DFT results

Formula	Symmetry	measured	Functional	Volume [Å³ per atom]
BaZrO3	P63/mmc	BaZrO3 (Pm-3m): volume 14.73 Å³/atom (diffraction)	r2SCAN+rVV10	15